{"formula": "orthorhombic Mg3Hf2O7", "sg": "Cmc2_1, No. 36", "case": "(001) biaxial strain, ε = +4.5%", "xc": "PBE0@PBE", "calculated smallest direct gap [eV]": 6.091}
{"formula": "cubic BP", "sg": "F-43m, No. 216", "case": "keeping the BAs lattice", "measured": "BP (F-43m): smallest direct gap = 4.25 eV (film, photo- and electroreflectance)", "xc": "HSE06@PBE", "calculated smallest direct gap [eV]": 4.106}
{"formula": "rhombohedral RbIF2", "sg": "R-3m, No. 166", "xc": "r²SCAN", "calculated smallest direct gap [eV]": 3.141}
{"formula": "trigonal ordered CuIn0.5Ga0.5O2", "sg": "P-3m1, No. 164", "xc": "PW91", "calculated smallest direct gap [eV]": 0.848}
{"formula": "trigonal YLuAl2O6", "sg": "P-3m1, No. 164", "case": "(10-10) biaxial strain, ε = -1%", "xc": "PBE0@PBE", "calculated smallest direct gap [eV]": 6.594}
{"formula": "orthorhombic CaZn3O4", "sg": "Amm2, No. 38", "case": "+2% equibiaxial strain in (010), other strain components zero", "xc": "DFT-LDA", "calculated smallest direct gap [eV]": 1.244}
{"formula": "hexagonal Na3Sb", "sg": "P63/mmc", "measured": "band gap = 1.1 eV (hexagonal, Na3As type, n-type)", "xc": "GW (G₀W₀@PBE)", "calculated smallest direct gap [eV]": 1.018}
{"formula": "Sn3SiC4", "sg": "P-43m", "case": "+1.6% biaxial strain in the (001) plane, other dimensions held", "xc": "DFT-LDA", "calculated smallest direct gap [eV]": 1.694}
{"formula": "NaYF4", "sg": "R-3m", "case": "+1.5% uniaxial strain along [0001], other dimensions held", "xc": "HSE", "calculated smallest direct gap [eV]": 8.796}
{"formula": "hexagonal CdS", "sg": "P6_3mc, No. 186", "case": "P63mc starting geometry", "measured": "CdS (cubic, F-43m): band gap = 2.5 eV (direct)", "xc": "HSE06@PBE", "calculated smallest direct gap [eV]": 2.013}
{"formula": "orthorhombic Hf2ZrO6", "sg": "Immm, No. 71", "xc": "DFT-LDA", "calculated smallest direct gap [eV]": 3.389}
{"formula": "ZrSn3S8", "case": "two-dimensional crystal, uniaxial strain of +0.75% in the sheet plane, transverse to the shortest primitive vector", "xc": "GGA-PBE", "calculated smallest direct gap [eV]": 1.187}
{"formula": "β-BiI", "case": "ε_[100] = +1%, uniaxial", "measured": "unstrained BiI (C2/m): band gap = 0.09 eV (ARPES)", "xc": "PBE+D3(BJ)", "calculated smallest direct gap [eV]": 0.642}
{"formula": "tetragonal ZrSi4GeN8", "sg": "I-4, No. 82", "case": "(001) biaxial strain, ε = +0.8%", "xc": "GGA-PBE", "calculated smallest direct gap [eV]": 2.235}
{"formula": "tetragonal ordered KCl0.5Br0.5", "sg": "P4/mmm, No. 123", "case": "at 1.5 GPa", "xc": "GW (G₀W₀@PBE)", "calculated smallest direct gap [eV]": 7.449}
{"formula": "monoclinic ordered CaSe0.75Te0.25", "sg": "Cm, No. 8", "xc": "mBJ", "remark": "doubtful", "calculated smallest direct gap [eV]": 0.164}